Simulation summary

formula; symmetry; case; method; remark; ε(0); experiment
rhombohedral Sc2S3; R-3; at 1 gigapascals; r2SCAN; -; 18; -
triclinic RbGaGeBrCl5; P1; -; PBEsol; -; 14; -
orthorhombic ordered Al0.5In0.5P0.75Sb0.25; Pmm2; -; LDA; doubtful; 13; -
chalcopyrite AgAlS2; I-42d; at 1.5 GPa; AM05; -; 8; -
double perovskite Sr2AlNbO6; -; under uniaxial strain of +1.5% in the [111] direction; r2SCAN; -; 27; unstrained Sr2AlNbO6 (Fm-3m): static permittivity 18.7 (polycrystal, 90 K, capacitance bridge)
cubic NaAg3HfS4; P-43m; [001]–[110] shear strain: +2.25%; r2SCAN; -; 7; -
wurtz-kesterite Cu2ZnSiS4; -; under uniaxial strain of +1% in the [100] direction; r2SCAN; -; 9; -
cubic As4SiS8; F-43m; at 1 gigapascals; PBEsol; -; 24; -
triclinic NaBr3; P-1; -; PBEsol; doubtful: it relaxed to a cell whose proportions differ from the given one's by over 8%; 16; -
monoclinic ordered FrLiHgTe0.5Se1.5; C2; -; PBEsol; doubtful; 14; -
triclinic Lu3ScS8; P1; -; r2SCAN; -; 12; -
monoclinic Ga3GeCN3; Pm; -; r2SCAN; -; 10; -
orthorhombic Ca4OS3; Pmn21; -; PBEsol; -; 8; -
beta-BeO; -; (110)-plane biaxial strain: +3%; r2SCAN+D3(BJ); -; 7; unstrained BeO (P63mc): static permittivity 6.7 (ceramic)
polar orthorhombic ZrO2; -; (010)-plane biaxial strain: +1%; PBEsol; -; 27; unstrained ZrO2 (phase not stated): static permittivity 24
tetragonal Li2TlSbO4; I-42m; -; r2SCAN+D4; -; 12; -